First-principles data

Task: estimate the r2SCAN meta-GGA result for MoCrSi2 (space group P21) (+1.6% biaxial strain in the (100) plane, other dimensions held).
Answer: density of states within about 0.2 eV of the Fermi level 0.860 states/eV per atom and mean in-plane stress, positive in tension 7.811 GPa

Task: estimate the r2SCAN meta-GGA result for Ba2AuSbSe4 (space group Pmmm).
Answer: energy of formation -1.0 eV/atom

When unstrained BN (hexagonal, P63/mmc) is measured, the highest zone-centre phonon is 1370 cm⁻¹ (Lorentz oscillator parameters from literature infrared data).
Q: What does non-SCC DFTB (tight binding) give for w-BN (-2.4% biaxial strain in the (0001) plane) (remark: without LO-TO splitting)?
A: The top optical phonon is 1034 cm-1.

Task: estimate the DFT (PBEsol) result for NiCo2RuSi8 (space group P2/m) (+1% biaxial strain in the (001) plane).
Answer: energy relative to the unstrained cell 2.157 meV/atom and mean in-plane stress, positive in tension 2.872 GPa